Computed values

With PBEsol, we obtain for BaCuSi2P3 (P21/m) a bulk modulus of 46 GPa.

With GW (G₀W₀@r²SCAN), we obtain for magnesium carbonate (No. 150) (-1% uniaxial strain parallel to [0001]) a calculated minimum vertical band gap of 8.610 eV.

With HISS, we obtain for Au2ZrAl (No. 123) a mean atomic volume of 17.6 Å³/atom.

With PBEsol, we obtain for Mg6GaAl (No. 38) an enthalpy of formation of -0.01 eV atom⁻¹.

With r²SCAN+D3(BJ), we obtain for BS (P-3m1) a mean atomic volume of 13.8 Å³/atom.

In experiments on BaAl2O4 (P63), the optical gap is 6.5 eV (roughly, at 10 K, by ultraviolet excitation spectroscopy, on a powder). With DD-RSH-CAM, we obtain for barium aluminate (No. 40) (+2% biaxial (001) strain at constant perpendicular cell length) a calculated electronic band gap of 7.67 eV.

Calculations on LuCo4Ga (F-43m) with HSE06 yield a net magnetic moment μ of 1.20 μB per atom.

Calculations on RhSn2 (No. 225) ((001)-plane biaxial strain: -1%) with rev-vdW-DF2 yield a softest optical mode frequency at q = 0 (negative if unstable) of 128.2 cm^-1.

With MACE-MPA-0 (machine-learned potential), we obtain for Ga4As3Sb (R3m) an enthalpy of formation of -0.28 eV atom⁻¹.

Calculations on Be5Se2Te3 (No. 119) (under an applied pressure of 3 GPa) with PET-OMat-S (machine-learned potential) yield an isotropic average of the lattice thermal conductivity tensor at 300 K of 42.29 W m⁻¹ K⁻¹, a κL (⊥ c, 300 K) of 50.17 W m⁻¹ K⁻¹ and a mean κ_lat of the monoisotopic crystal at T = 300 K of 59.66 W m⁻¹ K⁻¹.

Calculations on Zr3C2N (P-3m1) with OFR2 yield an electronic density of states near the Fermi level (within about 0.2 eV) of 0.179 states/eV per atom.

With PET-OMat-S (machine-learned potential), we obtain for CuPtF6 (No. 148) a softest optical mode frequency at q = 0 (negative if unstable) of 125.3 cm^-1.